Ga<sub>2</sub>InN<sub>2</sub>As (P3m1) (+3.6% biaxial strain in the (10-10) plane) was studied in HISS, where its computed band gap E<sub>g</sub> equals 0.00 eV.

Within r²SCAN, PdMoTiZr (F-43m) (on the lattice of ZrTiMoCu) is found to have a computed band gap E<sub>g</sub> of 0.00 eV.

Within HSE03, ZnCaPN (P4/nmm) (on the lattice of CaNiPN) is found to have a computed band gap E<sub>g</sub> of 0.00 eV.

ZnSbS<sub>3</sub> (C2/m) was studied in sX-LDA, where its computed band gap E<sub>g</sub> equals 0.54 eV.

Within r²SCAN, AgCuZnSnSe4 (I-4) (remark: doubtful: the gap is so narrow that the bands may be crossed or inverted) is found to have a computed band gap E<sub>g</sub> of 0.11 eV. When AgCuZnSnSe4 (alloy, I-4) is measured, the band gap is 1.12 eV (film).

Within DD-r²SCANH, cesium hexafluorohafnate (P-3m1) is found to have a computed band gap E<sub>g</sub> of 12.84 eV.

Zn<sub>5</sub>MgS<sub>2</sub>Se<sub>4</sub> (Cm) (-1% uniaxial strain along [001]) was studied in HSE, where its computed band gap E<sub>g</sub> equals 2.77 eV.

Within r²SCAN, MoHfVC<sub>3</sub> (P-3m1) is found to have a computed band gap E<sub>g</sub> of 0.00 eV.

Within HSE, ordered In<sub>0.25</sub>Al<sub>0.75</sub>Sb<sub>0.5</sub>As<sub>0.5</sub> (R3m) is found to have a computed band gap E<sub>g</sub> of 0.92 eV.

Mg2SeTe (I-42d) (+1.5% biaxial strain in the (100) plane) was studied in GGA-PBEsol, where its computed band gap E<sub>g</sub> equals 2.24 eV.

Within HSE, AgCaSrSb (F-43m) is found to have a computed band gap E<sub>g</sub> of 0.19 eV.

Within MGGAC, ZrSrSi<sub>2</sub>O<sub>7</sub> (C2) (+2% biaxial strain in the (001) plane) is found to have a computed band gap E<sub>g</sub> of 5.27 eV.